DFT results

compound & space group & theory & V/N [A^3/atom] & expt. \\
\hline
O4 Ta1 Tl3 & P6$_3$ & hybrid DFT (HSE06) & 28 & - \\
Be1 C1 Ti3 & Pm-3m & DFT (r2SCAN) & 14 & - \\
double perovskite Ba2CdWO6 & - & DFT (r2SCAN) & 15 & - \\
LiMnCrF6 & P42nm & DFT (r2SCAN) & 11 & - \\
LiLa3Se5 & P63/mcm & DFT (r2SCAN) & 25 & - \\
La1 Rh5 Si3 & Cmcm & DFT (r2SCAN) & 16 & - \\
Bi1 Hf2 Na1 O6 & Imm2 & hybrid DFT (HSE06) & 13 & - \\
Ca1 Li1 O4 Sb1 & P2/c & DFT (r2SCAN) & 13 & - \\
Cr1 Li2 Mn3 O8 & C2/m & r²SCAN+U & 10 & - \\
antiperovskite Mn3AgN & - & DFT-PBE & 12 & volume = 12.99 Å³/atom (diffraction) \\
Na1 O4 Pd3 & Pm-3n & DFT-PBE & 12 & - \\
KBF2(OH)2 & C2/c & r²SCAN+rVV10 & 11 & - \\
Be2 Co1 Rh1 & Fm-3m & DFT-PBEsol & 10 & - \\
Ca2MnAlO5 & Ima2 & DFT (r2SCAN) & 12 & volume = 11.87 Å³/atom (diffraction) \\
Cd1 Cu2 Te4 Ti1 & P-42m & r²SCAN+rVV10 & 28 & - \\
Gd3MgRu2 & P4/mmm & DFT (r2SCAN) & 23 & - \\